Calculated properties

| formula | space group | system | experimental value | method | calculated direct band gap [eV] |
|---|---|---|---|---|---|
| KLaHf2O6 | #123 | - | - | vdW-DF | 3.798 |
| MgBi2TiO6 | #146 | - | - | DFT (LDA) | 2.602 |
| ordered Zr0.5Ti0.5O2 | #4 | - | Zr0.5Ti0.5O2 (alloy, Pbcn): band gap 3.65 eV (diffuse reflectance at room temperature) | r2SCANh | 3.831 |
| Y3Si6N11 | #100 | at 12 GPa | - | DFT (LDA) | 3.078 |
| A-type La2O3 | - | +3% biaxial strain in the (0001) plane | La2O3 (C-form, Ia-3): optical gap 5.6 eV (film, onset of strong absorption, UV absorption edge) | revPBE | 3.957 |
| ScNbO4 | #115 | at 20 GPa | ScNbO4 (monoclinic wolframite-type, P2/c) at ambient pressure: band gap 4.8 eV (powder, UV-vis diffuse reflectance) | GW (G0W0 from LDA) | 3.538 |
| Hf2Sn2S7Se | #8 | +1% biaxial strain in the (001) plane | - | HSE06@PBE | 1.002 |
| WMo3S8 | Pmm2 | - | - | rev-vdW-DF2 | 1.458 |
| rock-salt CsF | #225 | - | - | GW (G0W0 from LDA) | 8.564 |
| KNCO | #160 | - | - | DFT-HSE06 | 6.030 |
| ordered Ga0.2Al0.8P | #44 | - | - | DFT-r2SCAN | 1.933 |
| ordered In0.25Ga0.75Se | #156 | - | - | GW (G0W0 from PBEsol) | 1.250 |
| MgPbSSe | #156 | - | - | GW (G0W0 from PBE) | 2.678 |
| ordered In0.5Ga0.5S | #187 | -1.5% uniaxial strain along [1-100] | - | vdW-DF-cx | 1.118 |
| HgTe | #154 | -2.25% uniaxial strain along [1-100] | unstrained HgTe (F-43m): band gap 0.0 eV (300 K) | DFT-HSE06 | 0.998 |
| rock-salt AgCl | Fm-3m | +2.4% biaxial strain in the (111) plane | unstrained AgCl (Fm-3m): smallest direct gap 5.15 eV (single crystal, direct transition at zone centre) | GW (G0W0 from PBE) | 4.668 |
| ordered AlSe0.5S0.5 | #156 | +4.5% biaxial strain in the (0001) plane, other dimensions held | - | GLLB-SC | 3.070 |
| In4TeSeS2 | #156 | +0.5% biaxial strain in the (0001) plane | - | PBE+D3(BJ) | 0.191 |
| SnGe2SiO8 | #12 | +1.5% biaxial strain in the (001) plane | - | PBE0@PBE | 4.601 |
| 2H-SnS2 | - | -2.4% biaxial strain in the (0001) plane, other dimensions held | unstrained SnS2 (CdI2 type (C6), P-3m1): smallest direct gap 2.88 eV (direct transition, optical absorption) | r2SCAN+D3(BJ) | 2.288 |
| GeHfO2S | #123 | - | - | HSE06@PBE | 1.829 |
| AlB4N3As2 | #8 | - | - | HSE06@PBE | 2.058 |
| PI3 | R-3 | -1.5% uniaxial strain along [1-100], other dimensions held | - | DFT-HSE06 | 2.879 |
| SnGeSi4N8 | Pm | +3% biaxial strain in the (001) plane | - | GLLB-SC | 4.341 |
| wurtzite AlN | - | +0.75% biaxial strain in the (0001) plane | unstrained AlN (wurtzite, P63mc): band gap 6.2 eV (300 K, direct) | AM05 | 3.886 |
| ordered GeS0.2Te0.8 | #8 | +1.2% biaxial strain in the (001) plane | - | DFT (LDA) | 0.698 |
| ordered WS1.5Se0.5 | #156 | +1% biaxial strain in the (0001) plane | - | GFN1-xTB (tight binding) | 1.547 |
| BaPbTi2O6 | #123 | at 15 GPa | - | DFT-PBE | 1.942 |
| Mg2SnSiN4 | #82 | +1.6% uniaxial strain along [001] | - | DFT-PBEsol | 2.223 |
| MoSTe | P-3m1 | -1.5% biaxial strain in the (0001) plane | - | GW (G0W0 from LDA) | 1.624 |
| CsGeCl3 | #160 | - | - | DFT-r2SCAN | 2.322 |
| NaAsF4 | #63 | - | - | DFT-PBEsol | 4.535 |